Q: What does PET-MAD-S 1.6 (machine-learned potential) give for Nb3In [Pm-3n]?
A: The volume is 18.8 Å³/atom.
Measurements on Nb3In (Pm-3n) find a volume of 18.64 Å³/atom (diffraction).

Q: What does r2SCAN+D3(BJ)-ATM give for Sr2NF [Fd-3m]?
A: The mean electronic relative permittivity is 4.291, the long-wavelength refractive index (mean over directions) is 2.071 and the birefringence (extraordinary less ordinary index) is 0.000.

Task: estimate the GGA-PBEsol result for VWCN [Pm, #6].
Answer: bulk modulus 371 GPa

Q: What does PET-OMat-S (machine-learned potential) give for B4P2AsSb [Amm2, #38] (5 GPa)?
A: The volume is 13.4 Å³/atom.

Task: estimate the GGA-PBEsol result for CaTl2I4 [C2/m, #12].
Answer: computed band gap 2.29 eV

Q: What does HSE06 give for MnAu2 [Immm, #71]?
A: The lowest optical phonon at the zone centre (negative if imaginary) is 97.37 cm⁻¹.

Task: estimate the r²SCAN result for Cs2CaS2 [Ibam, #72].
Answer: hole mass (harmonic mean over directions) 1.289 m_e

Task: estimate the GGA-PBEsol result for AlNbPt2 [P4/mmm, #123].
Answer: lowest optical phonon at the zone centre (negative if imaginary) 86.71 cm⁻¹

Q: What does r²SCAN give for Ge5SSe3Te [R3m, #160] (-0.5% (0001) biaxial strain)?
A: The lattice constant a is 3.926 Å, the lattice constant c is 53.95 Å, the density is 5.254 g/cm³, the mean distance to the nearest neighbour is 2.635 Å, the shortest distance from Te to its first shell of neighbours is 2.751 Å and the longest distance from Te to its first shell of neighbours is 3.278 Å.

Q: What does HSE06 give for Cs2MgC2O6 [R-3m, #166]?
A: The volume is 16.9 Å³/atom.

Task: estimate the HSE06 result for Sc2GaP [R-3m].
Answer: lowest optical phonon at the zone centre (negative if imaginary) 138.1 cm⁻¹

Q: What does r²SCAN give for MgZnSe2 [R3m, #160]?
A: The volume is 24.4 Å³/atom.

Q: What does PET-OMAD-S (machine-learned potential) give for Al2W5 [R-3m]?
A: The elastic constant C44 is 47.90 GPa, the Poisson's ratio (Hill average) is 0.365, the longitudinal speed of sound in a polycrystal is 4.568 km/s, the transverse speed of sound in a polycrystal is 2.103 km/s and the elastic Debye temperature is 283.6 K.

Q: What does HSE06 give for Li2MgPbSe3S [P1, #1]?
A: The computed band gap is 2.02 eV.

Task: estimate the r²SCAN result for Lu4Se5S [P-1, #2] (constrained to the Y4Se5S lattice).
Answer: computed band gap 1.90 eV

Q: What does BLYP give for LaCoIrGe2 [I-4m2, #119]?
A: The computed band gap is 0.00 eV.

Q: What does SevenNet-l3i5 (machine-learned potential) give for Nb2TiSiC4 [P3m1, #156] (+1.6% [11-20] uniaxial strain)?
A: The volume is 13.0 Å³/atom.

Task: estimate the HSE06 result for K4Pd2S5O [Cm, #8].
Answer: volume 21.7 Å³/atom

Q: What does r2SCAN+SOC give for SrMg2PtCd [I4mm, #107]?
A: The density of states within about 0.2 eV of the Fermi level is 0.469 states/eV per atom.

Q: What does PET-OMat-S (machine-learned potential) give for Lu2S2Te [P-3m1, #164] (remark: without LO-TO splitting)?
A: The top optical phonon is 281 cm-1.

Task: estimate the rVV10 result for Nb4C2SeSTe2 [Cm, #8] (+1% (100) biaxial strain) (remark: doubtful).
Answer: density of states within about 0.2 eV of the Fermi level 0.205 states/eV per atom

Task: estimate the GGA-PBEsol result for BaAu3Ga [I4mm].
Answer: energy of formation -0.54 eV/atom

Q: What does HSE06 give for KRbAl2S4 [Pm, #6]?
A: The computed smallest direct gap is 4.427 eV.

Q: What does HSE06 give for ZnRuGa [Cmcm, #63]?
A: The lowest optical phonon at the zone centre (negative if imaginary) is 58.35 cm⁻¹.

Q: What does r²SCAN give for Ga3P2As [P-4m2, #115]?
A: The lowest optical phonon at the zone centre (negative if imaginary) is 63.43 cm⁻¹, the mean lattice thermal conductivity at 300 K is 38.76 W/(m K), the lattice thermal conductivity across the c axis at 300 K is 42.92 W/(m K), the lattice thermal conductivity along the c axis at 300 K is 30.43 W/(m K) and the mean lattice thermal conductivity at 300 K with a single isotope of each element is 39.91 W/(m K).

Task: estimate the GGA-PBEsol result for GeSbF5 [C2/c, #15].
Answer: bulk modulus 25 GPa

Q: What does GGA-PBEsol give for NbNiCo4 [F-43m, #216] (remark: without LO-TO splitting)?
A: The top optical phonon is 420 cm-1.

Q: What does HSE06 give for SrCaZr2N4 [P4mm, #99] (constrained to the SrCaTi2N4 lattice)?
A: The lowest optical phonon at the zone centre (negative if imaginary) is 52.61 cm⁻¹.

Task: estimate the PBE0 result for Na2GeBr2Cl2 [Cmmm, #65].
Answer: computed band gap 4.38 eV

Task: estimate the Stillinger-Weber (force field) result for Cd2Hg4TeS3Se2 [P1, #1].
Answer: volume 27.3 Å³/atom

Task: estimate the WC result for Si3P4 [Fd-3m, #227].
Answer: energy of formation -0.05 eV/atom

Q: What does MACE-MPA-0 (machine-learned potential) give for Rh7Co [Fm-3m, #225] (remark: not the ground state)?
A: The volume is 13.9 Å³/atom.